trigonal HfSSe (P3m1), two-dimensional (2D) nanosheet, layer count 3; PBE+D3(BJ); electron affinity 5.09 eV
monoclinic zinc metasilicate (ZnSiO3) (C2/m); PBE; average volume per atom 10.7 Å³/atom [observed: ZnSiO3 (C2/c): volume 11.05 Å³/atom (diffraction)]